{"compound": "cubic BAs", "system": "at 9 GPa", "method": "GFN1-xTB (tight binding)", "volume per atom [Å³ per atom]": 12, "experiment": "BAs (F-43m) at ambient pressure: volume = 13.63 Å³/atom (diffraction)"}
{"compound": "AlSb", "method": "GGA-PBEsol", "volume per atom [Å³ per atom]": 29, "experiment": "volume = 28.86 Å³/atom (diffraction)"}
{"compound": "orthorhombic BAlN₂", "space_group": "Pmc2₁, orthorhombic", "method": "PET-OMat-S (machine-learned potential)", "volume per atom [Å³ per atom]": 8}
{"compound": "body-centered tetragonal In", "system": "-1.2% uniaxial strain along [100]", "method": "GGA-PBEsol", "volume per atom [Å³ per atom]": 26, "experiment": "unstrained In (I4/mmm): volume = 26.14 Å³/atom (diffraction)"}
{"compound": "rhombohedral YScIn₂N₄", "space_group": "R3m, rhombohedral", "method": "vdW-DF-cx", "volume per atom [Å³ per atom]": 13}
{"compound": "tetragonal GaAl₂BN₄", "space_group": "I-42m, tetragonal", "system": "-0.8% biaxial strain in the (100) plane", "method": "revTPSS", "volume per atom [Å³ per atom]": 9}
{"compound": "trigonal AlBP₂", "space_group": "P3m1, trigonal", "system": "-0.5% biaxial strain in the (11-20) plane", "method": "PET-OMat-S (machine-learned potential)", "volume per atom [Å³ per atom]": 16}
{"compound": "B3 MgSe", "method": "PET-OMAD-S (machine-learned potential)", "volume per atom [Å³ per atom]": 26}
{"compound": "tetragonal Hf₂Au", "space_group": "I4/mmm, tetragonal", "system": "+1.6% biaxial strain in the (001) plane", "method": "PET-OMAD-S (machine-learned potential)", "volume per atom [Å³ per atom]": 20, "experiment": "unstrained Hf2Au (I4/mmm): volume = 20.19 Å³/atom (diffraction)"}
{"compound": "dolomite (CaMgC₂O₆)", "method": "GGA-PBE", "volume per atom [Å³ per atom]": 11, "experiment": "volume = 10.65 Å³/atom (diffraction)"}
{"compound": "Ti₂CGe MAX phase", "space_group": "P6₃/mmc, hexagonal", "system": "+2% biaxial strain in the (0001) plane", "method": "GGA-PBEsol", "volume per atom [Å³ per atom]": 13}
{"compound": "antifluorite K2Se", "space_group": "Fm-3m", "method": "PBEsol+D3(BJ)", "volume per atom [Å³ per atom]": 34, "experiment": "volume = 37.69 Å³/atom (diffraction)"}
{"compound": "β-Li₃N", "space_group": "P6₃/mmc, hexagonal", "system": "+1.5% uniaxial strain along [1-100]", "method": "PBE+D4", "volume per atom [Å³ per atom]": 9, "experiment": "unstrained Li3N (P6/mmm): volume = 11.36 Å³/atom (diffraction)"}
{"compound": "3C-SiC", "space_group": "F-43m", "system": "-2.4% uniaxial strain along [110]", "method": "EDIP (force field)", "volume per atom [Å³ per atom]": 10, "experiment": "unstrained SiC (F-43m): volume = 10.35 Å³/atom (diffraction)"}
{"compound": "hexagonal Be", "space_group": "P6₃/mmc, hexagonal", "system": "+0.75% biaxial strain in the (10-10) plane", "method": "MACE-MPA-0 (machine-learned potential)", "volume per atom [Å³ per atom]": 8, "experiment": "unstrained Be (P63/mmc): volume = 8.11 Å³/atom (diffraction)"}
{"compound": "fcc Pb", "method": "EAM (force field)", "volume per atom [Å³ per atom]": 30, "experiment": "volume = 30.32 Å³/atom (diffraction)"}